Computed values

zinc-blende LiBr by r²SCAN+rVV10 -> magnetic moment 0.00 Bohr magnetons per atom
ZnIn₂S₄ [I-4] by DFT-r2SCAN -> D_calc 4.15 g/cm3, energy relative to the most stable decomposition products 12 meV atom⁻¹, cohesive energy (E_coh) 3.40 eV/atom; vs measured: ZnIn2S4 ((III)a layered polytype, R3m): density = 4.42 g/cm³
ZnCrTiSe3S [P41] by HSE06+D3 -> average volume per atom 19.9 Å3/atom
V₂HF₃ [Amm2] by DFT-HSE06 -> calculated lowest direct bandgap 3.87 eV
FeBSe3 [Pmm2] by r²SCAN+rVV10 -> maximum atomic magnetic moment μ_max 2.68 μB, saturation magnetization 0.00 T, magnitude of the spin polarization at the Fermi level 0.00 %
YFeO₃ [R3c] by DFT-HSE06 -> calculated band-gap energy 3.99 eV; vs measured: YFeO3 (Pnma): band gap = 2.6 eV
MoRu₂Cu [Fm-3m] by DFT-r2SCAN -> formation energy 0.12 eV/atom
CrNb₂₁O₁₇ [P4/mmm] by DFT-r2SCAN (remark: the magnetic order is undecided) -> magnetic moment 0.02 Bohr magnetons per atom
PaPt2Sn [P63/mmc] by DFT (LDA) -> shear modulus G 36 GPa, Young's modulus (Y) 102 GPa
Sc₃Hf₂Co₂Pd₄In₂Sb₃ [I-4m2] by r²SCAN+rVV10 -> average volume per atom 19.7 Å3/atom
ZnCr2O2(PO4)2 [P21/c] by r²SCAN+U -> maximum atomic magnetic moment μ_max 1.79 μB, saturation magnetization 0.29 T, energy of the lowest non-ferromagnetic order relative to the ferromagnetic state 1 meV per magnetic atom
Fe₂O₃ [I4₁/amd] by r²SCAN+U -> B0 148 GPa; vs measured: Fe2O3 (R-3c): bulk modulus = 231 GPa (powder, X-ray diffraction under hydrostatic compression below 30 kbar)
TaMo₂N₃ [Pmn2₁], spin polarisation off by DFT-r2SCAN -> D_calc 11.12 g/cm3, cohesive energy (E_coh) 6.37 eV/atom, electronic DOS g(EF) 0.231 per eV per atom
LuCuO₃ [P2₁/c] by r²SCAN+U -> D_calc 8.02 g/cm3
InGaSnO₅ [P2/m] by DFT-r2SCAN -> magnetic moment 0.00 Bohr magnetons per atom
Zr₂IrSn [P-1] by DFT-r2SCAN -> average volume per atom 20.6 Å3/atom